DFT results

| compound | space group | experimental value | method | formation energy [eV per atom] |
|---|---|---|---|---|
| Mn2Co3NiSi2 | P-4m2 | - | r2SCAN | -0.49 |
| UPd4Au | F-43m | - | PBE | -0.38 |
| monoclinic Bi3O3(OH)S | P21/m, monoclinic | - | r²SCAN+rVV10 | -1.17 |
| orthorhombic YbNiSi2 | Cmcm, orthorhombic | - | r2SCAN | -0.67 |
| hexagonal Ti5B4S3 | P-6m2, hexagonal | - | PBE | -1.25 |
| monoclinic HgAu2S2 | C2/c, monoclinic | - | r²SCAN+rVV10 | -0.14 |
| rhombohedral Ba3Si2O7 | R3m, rhombohedral | - | HSE06 | -2.98 |
| Ti4Co5Si2As2 | Cmm2 | - | r2SCAN | -0.67 |
| MnSnAs2 | Pna21 | - | PBEsol | 0.11 |
| trigonal YGaCl | P-3m1, trigonal | - | r²SCAN+rVV10 | -1.64 |
| LiScHfO4 | P2/m | - | HSE06 | -3.19 |
| Na2ZnS2 | P-42m | - | r²SCAN+rVV10 | -1.01 |
| CaCoN | P4/mmm | - | r2SCAN | -0.69 |
| AgRuF8 | P4/nmm | - | PBE | -1.46 |
| ZrP2S6 | P42/m | - | r²SCAN+D4 | -0.80 |
| monoclinic Fe2F7 | P21, monoclinic | - | r²SCAN+U | -2.28 |
| high-pressure clinoenstatite (MgSiO3) | C2/c | MgSiO3 (enstatite, Pbca): formation enthalpy -1550 kJ/mol (298 K) | r2SCAN | -3.06 |
| CaAl2Si2-type BaMg2As2 | - | - | r²SCAN+rVV10 | -1.15 |
| tetragonal SrRu2P2 | I4/mmm, tetragonal | - | PBE | -0.94 |
| monoclinic Li2Si2O5 | C2/c, monoclinic | Li2Si2O5 (Ccc2): formation enthalpy -2560 kJ/mol, or -2.948 eV/atom (powder, 298.15 K, hydrofluoric acid solution calorimetry) | r2SCAN | -2.83 |
| Sr2MnP2 | Ibam | - | PBE | -0.92 |
| triclinic K6Na3Rh2O9 | P-1, triclinic | - | r2SCAN | -1.28 |
| hexagonal ScMgAl | P-62m, hexagonal | - | PBE | -0.22 |
| orthorhombic Mn2SiB2 | Cmmm, orthorhombic | - | PBEsol | -0.42 |
| tetragonal LiCu | P4/nmm, tetragonal | - | r2SCAN | 0.02 |
| K3(SeO4)F | I4/mcm | - | r2SCAN | -1.86 |
| monoclinic CsBeIrF6 | P21/m, monoclinic | - | r2SCAN | -2.53 |
| monoclinic LiLaSnP2 | P21/m, monoclinic | - | r2SCAN | -0.92 |
| triclinic NaF2 | P-1, triclinic | - | r²SCAN+rVV10 | -2.01 |
| MnF3 | R-3c | MnF3 (C2/c): formation enthalpy -1071.1 kJ/mol (298 K) | r2SCAN | -2.84 |
| orthorhombic Cs2LuAgC6 | Imm2, orthorhombic | - | r2SCAN | 0.30 |
| CaFe5As3 | P21/m | - | r2SCAN | -0.32 |